Simulation summary

[r2SCAN+rVV10] S2Sb4Se5Sn (P-3m1, trigonal): volume = 26.2 Å³/atom
[Boltzmann equation in r2SCAN+rVV10, with Hg's mass set to 112.4] HgMgP4Sn2 (I-4, tetragonal), temperature: 300, mass of: Hg, mass: 112.4: share of the lattice thermal conductivity that is tunnelling between modes at 300 K by the Boltzmann equation in r2SCAN, with one element's mass changed = 1.07 %, share of the heat-carrying phonons' scattering that is by four-phonon collisions at 300 K by the Boltzmann equation in r2SCAN, with one element's mass changed = 23.4 %, free path beyond which half of the heat is carried at 300 K by the Boltzmann equation in r2SCAN, with one element's mass changed = 173.5 nm, lattice thermal conductivity along a at 300 K by the Boltzmann equation in r2SCAN, with one element's mass changed = 6.00 W/(m K), lattice thermal conductivity along b at 300 K by the Boltzmann equation in r2SCAN, with one element's mass changed = 6.00 W/(m K), lattice thermal conductivity along c at 300 K by the Boltzmann equation in r2SCAN, with one element's mass changed = 5.47 W/(m K)
[Meep, on r2SCAN] Bi2OSr3 (Cmcm, orthorhombic): wire-grid extinction ratio at 193 nm = 10.9 dB, wire-grid transmittance at 193 nm = 23 %
[r2SCAN] BaHg2Tl (Pnma, orthorhombic), no spin: density = 9.71 g/cm³, cohesive energy = 1.66 eV/atom, states at Fermi level = 0.64 per eV per atom
[r2SCAN] Rb2SiAs2 (Ibam), (130) surface: surface energy = 0.21 J/m2
[r2SCAN+rVV10] Bi2Nd (Cmcm, orthorhombic), no spin: volume = 30.6 Å³/atom
[r2SCAN+rVV10] InNaSe2 (Fd-3m, cubic): shear modulus = 31 GPa, Young's modulus = 76 GPa
[r2SCAN] BiBrO2Pb (I4mm, tetragonal): bulk modulus = 50 GPa; vs expt.: BiBrO2Pb (tetragonal Sillen X, I4/mmm): bulk modulus = 53 GPa (powder, 300 K, high-pressure synchrotron XRD)